Computed values

Crystal; Symmetry; System; Functional; Remark; Result; experiment
CoCuAl; P3m1; -; DFT (LDA); -; "DOS(E_F) 1.038 states/eV per atom; mean carrier speed at the Fermi energy 2.282 10⁵ m/s; DOS spin polarization near E_F -45.62 %; maximum spin magnetic moment on a single atom 0.746 Bohr magnetons"; -
GaAlNAs; P3m1; -3% biaxial strain in the (0001) plane, other dimensions held; DFT-r2SCAN; doubtful; "DOS(E_F) 0.114 states/eV per atom; strain energy 22.32 meV per atom"; -
cubic perovskite SrNbO3; -; +2.4% (001) biaxial strain, out-of-plane dimension fixed; DFT-PBE; doubtful: the k-mesh, or the interpolation on it, may be too coarse; DOS(E_F) 0.271 states/eV per atom; -
BaCaNb2O6; P4/mmm; -; DFT-r2SCAN; -; DOS(E_F) 0.263 states/eV per atom; -
rock-salt HfN; Fm-3m; -; AM05; -; "DOS(E_F) 0.300 states/eV per atom; mean carrier speed at the Fermi energy 11.08 10⁵ m/s; isotropic shear modulus μ (Hill approximation) 173.9 GPa; Hill-averaged Young's modulus 435.7 GPa; elastic stiffness c11 659.6 GPa; elastic stiffness c12 110.5 GPa"; shear modulus = 202 GPa (cubic), Young's modulus = 530 GPa (fcc), C11 = 679 GPa (295 K, neutron scattering), C12 = 119 GPa (rock salt)
BiNbSe4; Cmmm; -; DFT-r2SCAN; -; DOS(E_F) 0.201 states/eV per atom; -
LiGa2; P6/mmm; -; DFT-PBEsol; -; "DOS(E_F) 0.339 states/eV per atom; isotropic shear modulus μ (Hill approximation) 18.44 GPa; Hill-averaged Young's modulus 49.51 GPa; elastic stiffness c11 98.72 GPa; elastic stiffness c12 43.34 GPa; elastic stiffness c13 32.62 GPa"; -
cubic GeTe; Fm-3m; -; DFT-PBE; -; DOS(E_F) 0.009 states/eV per atom; -